{"compound": "orthorhombic CsAuHgSe2", "space_group": "Cmme, no. 67", "system": "keeping the CsAuHgS2 lattice", "method": "HSE06", "calculated smallest direct gap [eV]": 2.233}
{"compound": "monoclinic C10H8As3O6V", "space_group": "C2, no. 5", "method": "r2SCAN+D3(BJ)-ATM", "calculated smallest direct gap [eV]": 1.939}
{"compound": "MoO3-II", "system": "[100]–[010] shear strain: +4.5%", "method": "r2SCAN+rVV10", "calculated smallest direct gap [eV]": 3.125, "experiment": "MoO3 (orthorhombic alpha-MoO3, Pnma): smallest direct gap 3.2 eV (nanostructure, diffuse reflectance spectroscopy)"}
{"compound": "monoclinic Ge2H12B2N2", "space_group": "P21/c, no. 14", "method": "evGW0@PBEsol", "calculated smallest direct gap [eV]": 6.440}
{"compound": "triclinic C3H6N10O3", "space_group": "P1, no. 1", "method": "DD-r2SCANH", "calculated smallest direct gap [eV]": 3.716}
{"compound": "triclinic C26H10N4S4", "space_group": "P-1, no. 2", "method": "r2SCAN+D3(BJ)", "calculated smallest direct gap [eV]": 0.544}
{"compound": "cubic Cu3N", "space_group": "Pm-3m, no. 221", "method": "B3LYP", "calculated smallest direct gap [eV]": 2.380, "experiment": "Cu3N (Pm-3m): smallest direct gap 1.77 eV (direct Tauc gap, N-rich film sputtered in N2+Ar at 3.5 Pa, surface oxidised, transmission)"}
{"compound": "monoclinic YInTa2O8", "space_group": "P2, no. 3", "method": "HSE06", "calculated smallest direct gap [eV]": 5.274, "50th-percentile optical transition energy [eV]": 10.07}
{"compound": "monoclinic C3H5AuClN", "space_group": "P21/m, no. 11", "method": "HSE06+D3", "calculated smallest direct gap [eV]": 5.042}
{"compound": "tetragonal Ca2HfTiO6", "space_group": "I4/m, no. 87", "system": "under 1.5 GPa pressure", "method": "evGW0@PBEsol", "calculated smallest direct gap [eV]": 5.392}
{"compound": "trigonal InAlPAs", "space_group": "P3m1, no. 156", "system": "+3% [1-100] uniaxial strain", "method": "BLYP", "calculated smallest direct gap [eV]": 0.150}
{"compound": "orthorhombic GeSiO4", "space_group": "Cmmm, no. 65", "method": "QSGW", "calculated smallest direct gap [eV]": 7.368}
{"compound": "monoclinic BaNaBiS3", "space_group": "P21/m, no. 11", "system": "keeping the BaAgBiS3 lattice", "method": "HSE06", "calculated smallest direct gap [eV]": 2.262}
{"compound": "trigonal LiTlTiF6", "space_group": "P312, no. 149", "method": "LDA", "calculated smallest direct gap [eV]": 3.728}
{"compound": "rhombohedral RbK4CuAs2", "space_group": "R-3m, no. 166", "system": "keeping the RbK4CuSb2 lattice", "method": "M06-HF", "calculated smallest direct gap [eV]": 4.826}
{"compound": "LiHg2InSe2S2", "space_group": "P-4", "method": "HSE03", "calculated smallest direct gap [eV]": 1.343}